DFT results

compound & symmetry & system & functional & remark & result & experimental value \\
\hline
OsSe2 & Pnnm & on the lattice of FeSe2 & DFT-PBEsol & - & average nearest-neighbor distance 2.343 angstrom; mean distance between the osmium site and the 6 closest atoms 2.357 angstrom & - \\
CoNiGe$_2$ & Pmn2$_1$ & ε$_{biax}$ = -1% in the (001) plane & PET-OMAD-S (machine-learned potential) & - & average volume per atom 12.8 Å3/atom & - \\
ordered SnS$_{0.5}$Se$_{0.5}$ & Pmn2$_1$ & pressurized to 4 GPa & rVV10 & - & lattice parameter a 4.100 angstrom; lattice parameter b 11.31 angstrom; cell length c 4.288 angstrom; D$_{calc}$ 5.821 g/cm^3; average nearest-neighbor distance 2.715 angstrom; smallest first-neighbour distance of selenium 2.794 angstrom & - \\
Rb$_2$GeSnIBr$_5$ & Pmmm & - & DFT-PBEsol & - & average volume per atom 36.1 Å3/atom & - \\
HfVO$_4$ & Cmmm & -0.5% uniaxial deformation along [001] & DFT-PBE & - & net magnetization 0.17 Bohr magnetons per atom & - \\
Cr$_2$HfZrN$_4$ & P2/m & lattice fixed to that of Cr$_2$HfTiN$_4$ & revPBE & - & net magnetization 0.51 Bohr magnetons per atom & - \\
Ge4ScBi3Te10 & Pm & +0.75% biaxial strain in the (001) plane & DFT-r2SCAN & - & lattice parameter a 9.757 angstrom; lattice parameter b 6.072 angstrom; cell length c 10.05 angstrom; D$_{calc}$ 6.251 g/cm^3; average nearest-neighbor distance 2.842 angstrom; smallest first-neighbour distance of bismuth 2.916 angstrom & - \\
ordered Ge$_{0.5}$Si$_{0.5}$O$_2$ & C2 & ε$_{biax}$ = +4.5% in the (001) plane & rigid-ion Morse (force field) & - & direction-averaged in-plane stress σ$_{ip}$ (positive for tension) 6.664 GPa & - \\
AlB$_2$P$_3$ & P3m1 & +1% uniaxial deformation along [0001] & GLLB-SC & - & calculated smallest direct gap 1.859 eV & - \\
TaZr$_3$N$_4$ & R$\bar{3}$m & - & DFT-PBE & - & calculated band gap 0.00 eV & - \\
ordered Hf$_{0.5}$Ti$_{0.5}$N & P4/mmm & - & DFT-r2SCAN & - & average volume per atom 10.6 Å3/atom & - \\
cadmium germanium nitride (CdGeN$_2$) & R3m & pressurized to 12 GPa & TPSS & doubtful & average DOS within approximately ±0.2 eV of the Fermi level 0.086 states/eV per atom & - \\
In$_2$GaAl$_3$S$_9$ & - & ultrathin sheet & DFT-PBEsol & - & calculated band gap 1.60 eV & - \\
hexagonal boron nitride & - & -1.6% uniaxial deformation along [11$\bar{2}$0] & rev-vdW-DF2 & without LO-TO splitting & highest optical phonon frequency at Γ 1390 cm^-1 & unstrained BN (hexagonal, P63/mmc): highest zone-centre phonon 1370 cm⁻¹ (Lorentz oscillator parameters from literature infrared data) \\
InGaSe2 & I222 & - & DFT-r2SCAN & - & calculated smallest direct gap 0.257 eV & - \\
TaNb3P4 & P1 & Cm order & HSEsol & doubtful: it includes the strain energy of another functional's geometry & ΔE relative to the C2 configuration -0.167 meV per atom & - \\
ordered Hg$_3$P$_{0.5}$As$_{1.5}$ & R$\bar{3}$m & - & SevenNet-0 (machine-learned potential) & doubtful: it relaxed to a cell whose proportions differ from the given one's by over 8% & lowest Γ-point phonon frequency excluding acoustic modes (imaginary reported as negative) -108.7 cm^-1 & - \\
body-centered cubic tantalum & - & - & PET-OMat-S (machine-learned potential) & - & K$_0$ 187 GPa & bulk modulus 200 GPa (300 K) \\
Mn$_2$FeCo & Pmm2 & -2% uniaxial deformation along [001] & DFT-PBE & doubtful & calculated band gap 0.00 eV & - \\
BiSbSeTe$_2$ & R3m & - & DFT-HSE06 & - & calculated smallest direct gap 0.277 eV & - \\
Ge3Sn & C2/m & - & DFT-r2SCAN & - & average volume per atom 25.7 Å3/atom & - \\
GeSn4C & Imm2 & - & DFT-PBEsol & - & average DOS within approximately ±0.2 eV of the Fermi level 0.282 states/eV per atom & - \\
BaW$_6$O$_{18}$ & P6mm & (0001) in-plane biaxial strain of +3%, no out-of-plane cell relaxation & DFT-PBEsol & - & average DOS within approximately ±0.4 eV of the Fermi level 0.181 states/eV per atom; direction-averaged in-plane stress σ$_{ip}$ (positive for tension) 12.32 GPa & - \\
AlBNP & P$\bar{6}$m2 & - & PBE+D3(BJ) & - & formation enthalpy -0.46 eV per atom & - \\